At the TASK level, MgMnSe2 [P-4m2] (+1% (001) biaxial strain) shows a calculated band gap of 2.84 eV.
According to GAM, Ru6CoAl [Pm-3] (remark: doubtful: it includes the strain energy of another functional's geometry) has a formation energy of 0.19 eV/atom.
At the r2SCAN+D3(BJ) level, C4Cl3CoO4Si [R3] shows a calculated smallest direct gap of 4.169 eV.
According to r2SCAN+D3(BJ), C4H6Se [C2/c] has a formation energy of 0.06 eV/atom.
According to LDA, TaPd6Zn [P4/mmm] (at p = 3 GPa) has a density of states within about 0.2 eV of the Fermi level of 0.427 states/eV per atom.
At the r²SCAN level, CoAl2SO8 [Cmmm] (-1.6% (001) biaxial strain) shows a largest spin moment on one atom of 0.754 μB and a mean in-plane stress, positive in tension of -8.100 GPa.
According to AM05, CsScH2P2O8 [P2_1/c] (+4.5% axial strain in the [100] direction) (remark: doubtful: the result may have an error that comes from the set-up or the analysis) has a mean electron effective mass of 3.64 m_e.
According to LDA, lithium cyanide [Pmmn] has a calculated smallest direct gap of 4.693 eV.
At the SevenNet-l3i5 (machine-learned potential) level, RbMg4Bi3 [P4/mmm] shows an elastic constant C44 of 3.35 GPa, a Poisson's ratio (Hill average) of 0.360, a longitudinal speed of sound in a polycrystal of 2.225 km/s, a transverse speed of sound in a polycrystal of 1.040 km/s and an elastic Debye temperature of 108.0 K.
At the GGA-PBEsol level, Ca2LuNi7P3 [I-4m2] (remark: without LO-TO splitting) shows a highest zone-center phonon frequency of 420 cm-1.
According to r²SCAN, a 2D slab of tin(IV) sulfide (in-plane ε_xx = ε_yy = -1.2%) has a calculated smallest direct gap of 2.234 eV.
According to r2SCAN+D3(BJ), Nb2W2S7Se [P3m1] has a volume of 19.0 Å³/atom.
At the r²SCAN level, YZn2In [Cmcm] (in the unit cell of YZn2Al) shows a mean distance to the nearest neighbour of 2.628 Å and a mean distance from the In site to its 11 nearest neighbours of 2.946 Å.
At the r2SCAN+D3(BJ)-ATM level, Ti3C2O [C2/m] shows a volume of 9.9 Å³/atom.
According to r2SCAN+D3(BJ), V2S5 [Pmmn] has a volume of 24.5 Å³/atom.
At the HSE06+D3 level, C5H13Cl3N2Zn [P2_1] (at p = 4 GPa) shows a calculated band gap of 6.96 eV.
According to GGA-PBEsol, LuNiPb [P6_3mc] has a formation energy of -0.40 eV/atom.
According to optB88-vdW, Na2ScFeO4 [P2/m] (remark: doubtful: it includes the strain energy of another functional's geometry) has a formation energy of -2.52 eV/atom.
According to GGA-PBEsol, Ti2Co3Ni2Al3 [P4mm] (remark: doubtful: the run may have ended in a false, metastable or unconverged electronic or spin state) has a reflectance at 589 nm of 50.30 %, a refractive index at 589 nm of 3.126 and an extinction coefficient at 589 nm of 2.852.
As measured, unstrained La2O3 (Ia-3) has a volume of 18.62 Å³/atom (diffraction). According to r²SCAN, La2O3 [Pnma] (-0.5% biaxial strain in the (100) plane) has a volume of 15.7 Å³/atom.
At the r²SCAN level, Ag2CuNTe4 [P-42c] shows a density of 6.566 g/cm³, a mean distance to the nearest neighbour of 2.415 Å, a lattice constant a of 6.305 Å and a lattice constant c of 10.23 Å.
At the PET-OMat-S (machine-learned potential) level, Rh2Ni4In7Sn [Pm] shows a lowest optical phonon at the zone centre (negative if imaginary) of 53.90 cm⁻¹.
According to PBEsol+D3(BJ), BaCuPO4 [I-4] has a formation energy of -2.19 eV/atom.
At the HSE06+D3(BJ) level, C12H11Cl3CoN6 [P-1] (at p = 3 GPa) shows a largest spin moment on one atom of 2.616 μB.